{"formula": "TaNb3P4", "sg": "C2", "xc": "DFT (PBEsol)", "atomic volume [Å3/atom]": 15.5}
{"formula": "alpha-Ga2O3", "sg": "R-3c", "xc": "DFT (LDA)", "atomic volume [Å3/atom]": 9.5, "measured": "Ga2O3 (C2/m): volume = 10.44 Å³/atom (273 K, diffraction)"}